Tb5Tl3 (P63/mcm): calculated and measured properties

Volume: calculated: DFT (r2SCAN) 29.33 Å³/atom | experiment: 28.78 Å³/atom (diffraction)